DFT results

Within DFT-PBEsol, AlB2-type TaB2 (P6/mmm, #191) is found to have an atomic volume of 9.1 A^3/atom. Measurements on it find a volume of 8.98 Å³/atom (diffraction). Within r2SCAN+rVV10, CaIrSi3 (I4mm) is found to have a mean density of states in a window of roughly ±0.2 eV centred on EF of 0.363 states/eV per atom. Within DFT-PBEsol, GaBP2 (P-4m2, #115) ((001) plane strained biaxially by +3%, remaining dimensions unchanged) is found to have a calculated energy gap of 0.57 eV. rock salt InSe (Fm-3m, #225) was studied in PET-OMAD-S (machine-learned potential), where its atomic volume equals 24.5 A^3/atom. Within PET-MAD-S 1.6 (machine-learned potential), KLiSe (P4/nmm) (+0.75% biaxial strain in the (110) plane) is found to have a strain-induced change in total energy of 0.432 meV per atom and an avg. in-plane stress (+ = tension) of 0.386 GPa. Na (Im-3m, #229) (at 4 GPa) was studied in PET-OMAD-S (machine-learned potential), where its Hill-averaged shear modulus GH equals 4.55 GPa, its VRH-averaged elastic modulus E equals 12.69 GPa, its elastic tensor component C11 equals 22.26 GPa, its elastic tensor component C12 equals 19.34 GPa, its elastic tensor component C44 equals 9.26 GPa and its νH equals 0.396. In experiments on Na (Im-3m) at ambient pressure, the shear modulus is 2.53 GPa. In experiments on Na (bcc, Im-3m) at ambient pressure, the Young's modulus is 6.8 GPa, the C11 is 7.59 GPa and the Poisson's ratio is 0.32 (polycrystal, derived from measured elastic moduli). In experiments on Na (cubic, Im-3m) at ambient pressure, the C12 is 6.3 GPa (single crystal, 298 K, adiabatic) and the C44 is 4.19 GPa (single crystal, 299 K). Mg3P2 (P-3m1, #164) was studied in PBE+SOC, where its hole eff. mass (directional harmonic avg.) equals 0.304 m_0. alpha-NbPd3 was studied in DFT-PBE, where its mean density of states in a window of roughly ±0.2 eV centred on EF equals 0.494 states/eV per atom and its average vF equals 4.419 10⁵ m/s.